Computed values

rhombohedral KScSe$_{2}$ (R$\bar{3}$m), gap: HSE06, wavelength: 589, thickness: 500 / an independent-particle absorption spectrum (r2SCAN+rVV10, shifted to HSE06's gap) / calculated optical absorption edge minus bandgap: 0.82 eV / variation of the optical absorption onset with polarisation: 0.33 eV / linear absorption coefficient at a wavelength of 589 nm: 0.00 per μm / theoretical maximum solar cell efficiency for a film 500 nm thick: 2.4 % / 589 nm refractive index: 2.57 / Δn(589 nm): 0.264
Sr7Co2O11 (I4/mmm) / r²SCAN / crystal density: 5.33 g/cm³ / energy relative to competing phases: 35 meV atom⁻¹ / cohesive energy (E$_{coh}$): 5.13 eV per atom / total density of states (TDOS) at E$_{F}$: 0.32 per eV per atom
cubic KBr$_{2}$Cl (P2$_{1}$3) / r²SCAN / E$_{f}$: -1.1 eV per atom
Gd3(BO3)S3 (P-1) / GGA-PBE / volume: 17 Å^3/atom [experimental value: volume = 16.86 Å³/atom (293 K, diffraction)]